Simulation summary

Ni₃PdSiGe₃ (space group Pm, No. 6); PBEsol; formation enthalpy: -0.43 eV atom⁻¹
VMoS₄ (space group P6̄m2, No. 187); HSE06; max. atomic spin moment ms: 0.988 Bohr magnetons
Zn₂SeTe (space group P3m1, No. 156), -1.5% biaxial strain in the (11-20) plane; PBEsol+U; strain energy: 3.826 meV/atom; average in-plane stress (tensile positive): -1.553 GPa
NbTaLi₂O₆ (space group R3̄, No. 148); PBE; electron effective mass: 0.60 m₀
LiLaBi2 (space group P4/nmm), +0.75% uniaxial strain along [110]; r2SCAN (remark: doubtful); N(E) within ~0.2 eV of EF: 0.227 states/eV per atom; strain energy: 0.533 meV/atom
AlIn₂PAs₂ (space group Cm, No. 8); B3LYP; calculated direct band gap: 2.028 eV
germanium carbide (GeC) (space group R3̄m, No. 166); GLLB-SC; directionally averaged hole effective mass (harmonic mean): 0.848 m₀
Ag₈O₃S (space group P4̄2m, No. 111); PBE (remark: doubtful: the gap is so narrow that the bands may be inverted); electron effective mass: 0.43 m₀
Sb2Se2Te, sheet, +3% biaxial strain in its plane; r2SCAN; EA: 5.05 eV
In2GaAlS6 (space group Cm); MACE-MPA-0 (machine-learned potential) (remark: without LO-TO splitting); highest optical phonon frequency at Γ: 396 cm-1
Mg₂BaP₂ (space group P3̄m1, No. 164); PBEsol; cell length a: 4.342 Å; unit cell dimension c: 7.501 Å; crystallographic density Dx: 3.362 g/cm³; average distance from each atom to its closest neighbor: 2.745 Å; shortest bond length from Ba to its first coordination sphere: 3.239 Å; longest Ba bond length in the first coordination shell: 3.239 Å [experiment: a = 4.367 Å (powder, Guinier X-ray diffraction)]
wurtzite ZnS (space group P63mc); PBE; crystallographic density Dx: 4.017 g/cm³; average distance from each atom to its closest neighbor: 2.355 Å; cell length a: 3.842 Å; unit cell dimension c: 6.301 Å; ⟨dNN⟩ (Zn site, 4-fold coordination): 2.356 Å [experiment: density 4.09 g/cm³ (wurtzite 2H, X-ray density), a = 3.81, c = 6.23 Å (wurtzite)]